crystal  space group  case  theory  remark  result  expt.
rubidium lithium zinc telluride RbLiZnTe2  P3m1, No. 156  -  DFT-PBEsol  without LO-TO splitting  top optical phonon 334 cm⁻¹  -
LaZnAl intermetallic  Imm2, No. 44  -1% (001) biaxial strain  r2SCAN+SOC  -  density of states within about 0.2 eV of the Fermi level 0.474 states/eV per atom; energy relative to the unstrained cell 1.753 meV/atom; mean in-plane stress, positive in tension -1.224 GPa  -
WMoSiGe3  Cm, No. 8  under uniaxial strain of +1% in the [100] direction, other dimensions fixed  BEEF-vdW  -  density of states within about 0.2 eV of the Fermi level 0.204 states/eV per atom  -
B1 BaO  -  -  DFT (r2SCAN)  -  volume 21.3 Å³ per atom  -
magnesium bromide MgBr2  R-3m, No. 166  -  rVV10  -  computed band gap 3.89 eV  MgBr2 (P-3m1): band gap = 8.2 eV
LuAgSn intermetallic  P63mc, No. 186  same cell size and shape as ScAgSn  WC  -  density of states within about 0.2 eV of the Fermi level 0.165 states/eV per atom  -
Mg2ZnO3  P-6m2  -  SCAN+rVV10  -  computed band gap 2.40 eV  -
wurtzite MgTe  P63mc  at 1 GPa  DFT (LDA)  -  volume 31.8 Å³ per atom  MgTe (P63mc) at ambient pressure: volume = 33.00 Å³/atom (diffraction)